| formula | space group | measured | theory | mean atomic volume [Å3/atom] |
|---|---|---|---|---|
| orthorhombic Ag2BaS4Sn | I222, orthorhombic | volume = 24.78 Å³/atom (diffraction) | HSE06+D3 | 23.8 |
| pyrite-type manganese ditelluride | - | volume = 27.89 Å³/atom (diffraction) | DFT (LDA) | 20.6 |
| cubic barium tin oxide | Pm-3m, cubic | volume = 13.87 Å³/atom (diffraction) | r²SCANh | 14.0 |
| Cs2HgSn3S8 | P212121 | volume = 30.25 Å³/atom (293 K, diffraction) | r²SCAN+rVV10 | 30.1 |
| HfRh | Pm-3m | volume = 16.80 Å³/atom (diffraction) | vdW-DF3-opt2 | 17.1 |
| hexagonal BaO9Si3Ti | P-6c2, hexagonal | volume = 13.31 Å³/atom (diffraction) | B3LYP | 13.7 |
| wurtz-stannite AgCd2GaS4 | - | volume = 23.30 Å³/atom (293 K, diffraction) | revTPSS | 23.7 |
| hexagonal CaZnOS (calcium zinc oxysulfide) | P63mc, hexagonal | - | PBE+D3 | 17.1 |
| InVO4 | Cmcm | volume = 13.53 Å³/atom (diffraction) | r²SCAN, at 300 K with vibrations | 13.7 |
| Ir2S3 | Pbcn | - | vdW-DF3-opt2 | 15.8 |
| LiCu3TiS4 | P-43m | - | rev-vdW-DF2 | 18.2 |
| B27-titanium monoboride | - | volume = 10.67 Å³/atom (diffraction) | HSE06+D3 | 10.0 |